Simulation summary

compound & symmetry & system & lab value & functional & remark & result \\
\hline
cubic hafnium dioxide & - & at 9 GPa & - & r²SCAN & - & directional harmonic mean hole mass ⟨1/m$_h$*⟩⁻¹ 0.704 m0 \\
niningerite (magnesium sulphide) & - & +2.25% biaxial strain in the (111) plane & - & RPBE & - & directional harmonic mean hole mass ⟨1/m$_h$*⟩⁻¹ 0.517 m0 \\
ordered Sn$_{0.5}$Ge$_{0.5}$Se$_2$ & - & freestanding sheet, +2.4% biaxial strain in its plane & - & SCAN & - & directional harmonic mean hole mass ⟨1/m$_h$*⟩⁻¹ 0.382 m0 \\
ordered Hf$_{0.5}$Zr$_{0.5}$O$_2$ & Pmmn & -0.5% uniaxial strain along [100] & - & LDA & doubtful & directional harmonic mean hole mass ⟨1/m$_h$*⟩⁻¹ 1.152 m0 \\
tungsten triselenide & P4/ncc & - & - & r²SCAN & - & directional harmonic mean hole mass ⟨1/m$_h$*⟩⁻¹ 0.821 m0 \\
InRbCs$_2$F$_6$ & Fm$\bar{3}$m & -1.5% uniaxial strain along [111] & - & GGA-PBEsol & doubtful & directional harmonic mean hole mass ⟨1/m$_h$*⟩⁻¹ 1.785 m0 \\
Na5LiF6 & C2/m & -1% uniaxial strain along [100] & - & GGA-PBEsol & - & directional harmonic mean hole mass ⟨1/m$_h$*⟩⁻¹ 2.507 m0; energy difference ΔE with respect to the unstrained lattice 0.307 meV per atom; axial stress under uniaxial loading (tensile positive) -0.846 GPa \\
Ge9Si & I-4m2 & - & - & GGA-PBEsol & doubtful: the gap is so narrow that the bands may be inverted & directional harmonic mean hole mass ⟨1/m$_h$*⟩⁻¹ 0.037 m0 \\
Al$_3$Ga$_2$P$_3$As$_2$ & Imm2 & - & - & GGA-PBE & - & directional harmonic mean hole mass ⟨1/m$_h$*⟩⁻¹ 0.241 m0 \\
TiHf$_2$S$_6$ & C2/m & -2% biaxial strain in the (001) plane & - & r2SCAN+D3(BJ) & - & directional harmonic mean hole mass ⟨1/m$_h$*⟩⁻¹ 0.314 m0; energy difference ΔE with respect to the unstrained lattice 10.55 meV per atom; mean in-plane stress (negative in compression) -3.943 GPa \\
AgCdPO$_4$ & Cmcm & -1.5% biaxial strain in the (001) plane & - & GGA-PBEsol & - & directional harmonic mean hole mass ⟨1/m$_h$*⟩⁻¹ 1.447 m0; energy difference ΔE with respect to the unstrained lattice 3.039 meV per atom; mean in-plane stress (negative in compression) -2.393 GPa \\
nickel monoxide & R$\bar{3}$m & - & NiO (rocksalt, Fm-3m): hole mass 6 m_e & WC & doubtful & directional harmonic mean hole mass ⟨1/m$_h$*⟩⁻¹ 1.002 m0 \\
niobia & Cmmm & -1% uniaxial strain along [001] & - & r²SCAN & - & directional harmonic mean hole mass ⟨1/m$_h$*⟩⁻¹ 1.941 m0; energy difference ΔE with respect to the unstrained lattice 2.796 meV per atom; axial stress under uniaxial loading (tensile positive) -6.450 GPa \\
AlIn$_3$P$_2$As$_2$ & Cm & +1.5% biaxial strain in the (100) plane & - & GGA-PBEsol & - & directional harmonic mean hole mass ⟨1/m$_h$*⟩⁻¹ 0.104 m0; energy difference ΔE with respect to the unstrained lattice 4.384 meV per atom; mean in-plane stress (negative in compression) 1.978 GPa \\
SnTi3O8 & P3m1 & - & - & LDA & - & directional harmonic mean hole mass ⟨1/m$_h$*⟩⁻¹ 1.308 m0 \\
Ti3SiO8 & P2/m & -3.6% biaxial strain in the (001) plane, other dimensions held & - & GGA-PBEsol & - & directional harmonic mean hole mass ⟨1/m$_h$*⟩⁻¹ 4.243 m0; energy difference ΔE with respect to the unstrained lattice 46.54 meV per atom; mean in-plane stress (negative in compression) -21.52 GPa \\
NbBiLi$_2$O$_6$ & R$\bar{3}$ & at 2 GPa & - & GGA-PBE & - & directional harmonic mean hole mass ⟨1/m$_h$*⟩⁻¹ 2.213 m0 \\
Bi$_2$Te$_2$Se & - & freestanding sheet, +1.5% biaxial strain in its plane & - & PBE+rVV10L & - & directional harmonic mean hole mass ⟨1/m$_h$*⟩⁻¹ 0.647 m0; energy difference ΔE with respect to the unstrained lattice 3.216 meV per atom; average in-plane stress (tensile positive) 1.064 N/m \\
tetragonal Cd$_2$ZrTiO$_4$S$_2$ & I4mm & - & - & GGA-PBE & - & directional harmonic mean hole mass ⟨1/m$_h$*⟩⁻¹ 1.056 m0 \\
Ba3B2As4 & P212121 & +1% biaxial strain in the (010) plane & - & GGA-PBEsol & - & directional harmonic mean hole mass ⟨1/m$_h$*⟩⁻¹ 2.380 m0; energy difference ΔE with respect to the unstrained lattice 0.874 meV per atom; mean in-plane stress (negative in compression) 0.457 GPa \\
tungstenite (tungsten disulphide) & P6$_3$/mmc & - & WS2 (single layer, P63/mmc): hole mass 0.39 m_e (monolayer, film, 300 K, parabolic fit of ARPES bands) & LAK & - & directional harmonic mean hole mass ⟨1/m$_h$*⟩⁻¹ 0.639 m0 \\
Ga3B3N5As & Cm & - & - & GGA-PBEsol & doubtful & directional harmonic mean hole mass ⟨1/m$_h$*⟩⁻¹ 0.391 m0 \\
VTa$_3$S$_{10}$ & P$\bar{4}$ & - & - & GGA-PBEsol & - & directional harmonic mean hole mass ⟨1/m$_h$*⟩⁻¹ 0.716 m0 \\
SiGe & P63mc & - & - & GGA-PBEsol & doubtful: the gap is so narrow that the bands may be inverted & directional harmonic mean hole mass ⟨1/m$_h$*⟩⁻¹ 0.092 m0 \\
TlAg3Se2 & C2/m & -2.4% biaxial strain in the (001) plane & - & r²SCAN & doubtful & directional harmonic mean hole mass ⟨1/m$_h$*⟩⁻¹ 0.349 m0 \\
InAlN2 & R3m & - & - & GGA-PBE & - & directional harmonic mean hole mass ⟨1/m$_h$*⟩⁻¹ 0.299 m0 \\
ordered In$_{0.625}$Al$_{0.375}$N & P3m1 & +1.6% biaxial strain in the (0001) plane, other dimensions held & - & GGA-PBE & - & directional harmonic mean hole mass ⟨1/m$_h$*⟩⁻¹ 0.247 m0; energy difference ΔE with respect to the unstrained lattice 6.538 meV per atom; mean in-plane stress (negative in compression) 4.910 GPa \\
LiKTe & P4/nmm & +3% biaxial strain in the (001) plane & - & rev-vdW-DF2 & doubtful & directional harmonic mean hole mass ⟨1/m$_h$*⟩⁻¹ 0.532 m0 \\
ilmenite-type zinc metatitanate & R$\bar{3}$ & - & - & LDA & - & directional harmonic mean hole mass ⟨1/m$_h$*⟩⁻¹ 1.404 m0 \\
HfPbO$_2$F$_2$ & R3m & - & - & WC & - & directional harmonic mean hole mass ⟨1/m$_h$*⟩⁻¹ 3.089 m0 \\
Ta$_2$SrBa$_3$O$_9$ & P$\bar{3}$m1 & -3% biaxial strain in the (0001) plane & - & LDA & - & directional harmonic mean hole mass ⟨1/m$_h$*⟩⁻¹ 1.311 m0; energy difference ΔE with respect to the unstrained lattice 17.16 meV per atom; mean in-plane stress (negative in compression) -6.359 GPa \\
Sn$_2$F$_3$I & Cmcm & +1% uniaxial strain along [100] & - & LDA & - & directional harmonic mean hole mass ⟨1/m$_h$*⟩⁻¹ 0.569 m0; energy difference ΔE with respect to the unstrained lattice 0.520 meV per atom; axial stress under uniaxial loading (tensile positive) 0.805 GPa \\